Computed values

ZnTiIr2 (Fm-3m) by PET-OMAD-S (machine-learned potential) => volume 13.8 Å³/atom
Na3LiFe4O8 (P1) by DFT-PBE => volume 13.2 Å³/atom
TaNbS5 (Amm2) by SevenNet-0 (machine-learned potential) (remark: doubtful: it relaxed to a cell whose proportions differ from the given one's by over 8%) => volume 25.2 Å³/atom
WO3 (P1), ε_biax = -2.25% in the (001) plane by DFT-PBE => volume 16.1 Å³/atom; vs observed: unstrained WO3 (P21/c): volume 13.24 Å³/atom (diffraction)
CeAlSn (I41md) by PET-OMat-S (machine-learned potential) => volume 25.9 Å³/atom
rock-salt RbCl by PET-OMat-S (machine-learned potential) => volume 37.6 Å³/atom; vs observed: volume 35.60 Å³/atom (diffraction)
Ta3Nb2C5 (C2/m) by PET-OMAD-S (machine-learned potential) => volume 11.0 Å³/atom
Cs3KAg2Sb2 (Pm) by PET-MAD-S 1.6 (machine-learned potential) => volume 40.1 Å³/atom
HfMoN2 (P-6m2) by PET-OMat-S (machine-learned potential) => volume 12.6 Å³/atom
Ti (Fm-3m) by PBE+rVV10L => volume 17.2 Å³/atom; vs observed: Ti (P63/mmc): volume 17.66 Å³/atom (diffraction)
W4MoN5 (P-6m2), ε_biax = -1.6% in the (0001) plane by PET-MAD-S 1.6 (machine-learned potential) => volume 9.9 Å³/atom
Ba3Ti2SnO9 (Cmm2), uniaxial strain ε = +1.2% along [010] by DFT-PBEsol => volume 13.3 Å³/atom
Co2PtNiSi4 (Pm), uniaxial strain ε = +1.2% along [010] by DFT (r2SCAN) => volume 12.6 Å³/atom
KCaLuH6 (P-6m2) by SevenNet-0 (machine-learned potential) => volume 12.0 Å³/atom
BiSbSeTe2 (P21/m), ε_biax = +2.4% in the (010) plane by PBE+D3(BJ) => volume 32.1 Å³/atom
NaInO2 (R-3m) by DFT-PBEsol => volume 15.3 Å³/atom